wulfenite (PbMoO4) (I41/a): theory against experiment

### Shear modulus
| source | value | notes |
|---|---|---|
| BLYP | 20.1 GPa | calculated |
| r²SCAN+U | 26 GPa | calculated |
| revPBE | 16.3 GPa | calculated |
| B3LYP | 21.6 GPa | calculated |
| DFT-PBEsol | 26.55 GPa | calculated |
| PBE0 | 23.8 GPa | calculated |
| DFT-r2SCAN | 26 GPa | calculated |
| DFT-HSE06 | 23.4 GPa | calculated |
| DFT (LDA) | 27.8 GPa | calculated |
| PET-OMat-S (machine-learned potential) | 22.85 GPa | calculated |
| PBE+U | 22.7 GPa | calculated |
| HSEsol | 27.2 GPa | calculated |
| vdW-DF2 | 24.2 GPa | calculated |
| DFT-PBE | 22.7 GPa | calculated |
| expt. | 25 GPa | wulfenite, single crystal, 298 K, isotropic average |
| expt. | 25.05 GPa | 298 K, Hill average from single-crystal elastic constants, ultrasonic pulse |
| expt. | 24.45 GPa | 298 K, Hill average from single-crystal elastic constants, ultrasonic pulse |

### C13
| source | value | notes |
|---|---|---|
| PET-OMAD-S (machine-learned potential) | 50.1 GPa | calculated |
| DFT (LDA) | 59.8 GPa | calculated |
| optB86b-vdW | 53.2 GPa | calculated |
| vdW-DF-cx | 52.8 GPa | calculated |
| r²SCAN0 | 56.5 GPa | calculated |
| DFT-HSE06 | 50.9 GPa | calculated |
| LAK | 56.5 GPa | calculated |
| BLYP | 45 GPa | calculated |
| DFT-r2SCAN | 54.5 GPa | calculated |
| DFT-PBE | 48.1 GPa | calculated |
| revPBE | 41.9 GPa | calculated |
| optB88-vdW | 52.7 GPa | calculated |
| PBE0 | 51.6 GPa | calculated |
| DFT-PBEsol | 54 GPa | calculated |
| expt. | 52.8 GPa | experiment of Coquin 1971 |
| expt. | 53 GPa | ultrasound velocities |

### C33
| source | value | notes |
|---|---|---|
| r²SCAN+rVV10 | 104 GPa | calculated |
| DFT-PBEsol | 96.06 GPa | calculated |
| AM05 | 89.4 GPa | calculated |
| B3LYP | 87.7 GPa | calculated |
| DFT (LDA) | 104 GPa | calculated |
| BEEF-vdW | 79.7 GPa | calculated |
| DFT-PBE | 84.6 GPa | calculated |
| rVV10 | 96.3 GPa | calculated |
| DFT-r2SCAN | 98.6 GPa | calculated |
| PBE0 | 94 GPa | calculated |
| DFT-HSE06 | 92.7 GPa | calculated |
| SCAN | 98.9 GPa | calculated |
| HSEsol | 102 GPa | calculated |
| vdW-DF-cx | 95.4 GPa | calculated |
| expt. | 91.7 GPa | single crystal |
| expt. | 95.2 GPa | experiment of Gabrielyan 1975 |
| expt. | 92 GPa | wulfenite, 298 K |

### Static dielectric constant
| source | value | notes |
|---|---|---|
| HSEsol | 29.7 | calculated |
| r²SCAN0 | 32.4 | calculated |
| PBE+U | 37.8 | calculated |
| DFT-HSE06 | 42.5 | calculated |
| DFT-PBE | 37.7 | calculated |
| r²SCANh | 29.8 | calculated |
| r²SCAN+rVV10 | 24 | calculated |
| B3LYP | 49.4 | calculated |
| PBE0 | 40.1 | calculated |
| DFT (LDA) | 22.4 | calculated |
| BLYP | 51 | calculated |
| DFT-r2SCAN | 28.4 | calculated |
| DFT-PBEsol | 25.8 | calculated |
| r²SCAN+D4 | 29.5 | calculated |
| expt. | 34 | along a |

### Poisson's ratio
| source | value | notes |
|---|---|---|
| DFT-PBE | 0.344 | calculated |
| DFT-PBEsol | 0.341 | calculated |
| vdW-DF3-opt2 | 0.338 | calculated |
| PBE0 | 0.349 | calculated |
| r²SCANh | 0.346 | calculated |
| PBE+U | 0.344 | calculated |
| vdW-DF-cx | 0.337 | calculated |
| PET-OMat-S (machine-learned potential) | 0.345 | calculated |
| DFT-HSE06 | 0.35 | calculated |
| MS2 | 0.343 | calculated |
| BLYP | 0.349 | calculated |
| DFT-r2SCAN | 0.341 | calculated |
| DFT (LDA) | 0.35 | calculated |
| BEEF-vdW | 0.336 | calculated |
| expt. | 0.35 | - |

### Lattice constant a
| source | value | notes |
|---|---|---|
| PBE+U | 5.514 Å | calculated |
| rVV10 | 5.499 Å | calculated |
| revTPSS | 5.463 Å | calculated |
| vdW-DF-cx | 5.438 Å | calculated |
| DFT (LDA) | 5.371 Å | calculated |
| revPBE | 5.561 Å | calculated |
| DFT-HSE06 | 5.462 Å | calculated |
| DFT-r2SCAN | 5.455 Å | calculated |
| PBE0 | 5.466 Å | calculated |
| B3LYP | 5.528 Å | calculated |
| r²SCANh | 5.447 Å | calculated |
| DFT-PBE | 5.509 Å | calculated |
| vdW-DF2 | 5.589 Å | calculated |
| HSEsol | 5.409 Å | calculated |
| expt. | 5.435 Å | wulfenite |
| expt. | 5.427 Å | scheelite, 300 K, powder x-ray diffraction |